{"formula": "tetragonal LuPO₄", "sg": "I4₁/a, tetragonal", "xc": "HSE", "calculated electronic band gap [eV]": 7.86, "expt.": "LuPO4 (I41/amd): band gap 8.27 eV (approximate value)"}
{"formula": "monoclinic Li₅Ag₃Sn₄O₁₂", "sg": "C2/m, monoclinic", "xc": "HSE", "calculated electronic band gap [eV]": 2.86}
{"formula": "hexagonal W₃Si₈N₁₄", "sg": "P-6m2, hexagonal", "xc": "HSE", "calculated electronic band gap [eV]": 1.41}
{"formula": "monoclinic NaCu₃Sn₂O₆", "sg": "C2/m, monoclinic", "xc": "HSEsol", "calculated electronic band gap [eV]": 1.91, "expt.": "NaCu3Sn2O6 (C2/c): band gap 2.2 eV (powder, diffuse reflectance at room temperature)"}
{"formula": "orthorhombic MgZnAl₄As₄Te₂", "sg": "Pmc2₁, orthorhombic", "xc": "HSE", "calculated electronic band gap [eV]": 2.39}
{"formula": "orthorhombic RhPdAuIn₂", "sg": "Pmc2₁, orthorhombic", "xc": "HSE", "calculated electronic band gap [eV]": 0.00}
{"formula": "orthorhombic K₂CuP", "sg": "Cmcm, orthorhombic", "xc": "HSE", "calculated electronic band gap [eV]": 1.88}
{"formula": "rhombohedral Cs₃Ga₁₃As₁₀", "sg": "R-3, rhombohedral", "xc": "HSE", "calculated electronic band gap [eV]": 0.97}
{"formula": "Ca13Pb2Ti15Tc2O48", "sg": "P1", "xc": "r²SCAN", "calculated electronic band gap [eV]": 0.94}
{"formula": "Ra2InSb2F", "sg": "P212121", "xc": "r2SCAN+rVV10", "calculated electronic band gap [eV]": 1.23}
{"formula": "AgCd4Al(BF4)4F10", "sg": "P-1", "xc": "HSE", "calculated electronic band gap [eV]": 3.48}
{"formula": "ZnNi12O6(OH)10F4", "sg": "C2/m", "xc": "r2SCAN+U", "calculated electronic band gap [eV]": 3.08}
{"formula": "hexagonal Al₃BC", "sg": "P6₃/mmc, hexagonal", "xc": "HSE", "calculated electronic band gap [eV]": 0.00}
{"formula": "FeIn2GaO6", "sg": "R3", "xc": "r2SCANh", "calculated electronic band gap [eV]": 3.14}
{"formula": "rhombohedral TcPt₃", "sg": "R-3m, rhombohedral", "xc": "r²SCAN", "calculated electronic band gap [eV]": 0.00}
{"formula": "hexagonal tungsten bronze-type AlF₃", "xc": "HSE", "calculated electronic band gap [eV]": 10.26, "expt.": "AlF3 (R-3c): band gap 11.0 eV (approximate value)"}
{"formula": "Aurivillius-phase Bi₂W₂O₉", "sg": "Pbcn, orthorhombic", "xc": "HSE", "calculated electronic band gap [eV]": 3.59, "expt.": "Bi2W2O9 (aurivillius-like): band gap 3.0 eV"}
{"formula": "chalcopyrite CuBSe₂", "sg": "I-42d, tetragonal", "xc": "an optimally tuned hybrid with spin-orbit coupling", "calculated electronic band gap [eV]": 2.52}
{"formula": "monoclinic K₃GeTe₃", "sg": "C2/c, monoclinic", "xc": "r2SCAN+rVV10", "calculated electronic band gap [eV]": 1.48}
{"formula": "orthorhombic CsCuThTe₃", "sg": "Cmcm, orthorhombic", "xc": "HSE", "calculated electronic band gap [eV]": 1.76}
{"formula": "Na3SbO", "sg": "P1", "xc": "HSE", "calculated electronic band gap [eV]": 1.73}
{"formula": "monoclinic Li₆ZnGeSi₂Te₂Se₈", "sg": "P2₁, monoclinic", "xc": "HSE", "calculated electronic band gap [eV]": 2.58}
{"formula": "orthorhombic CaF₂", "xc": "HSE", "calculated electronic band gap [eV]": 10.14, "expt.": "CaF2 (Fm-3m): band gap 12.1 eV (bulk)"}
{"formula": "orthorhombic Co₃SbTe₂", "sg": "Cmcm, orthorhombic", "xc": "r²SCAN", "calculated electronic band gap [eV]": 0.00}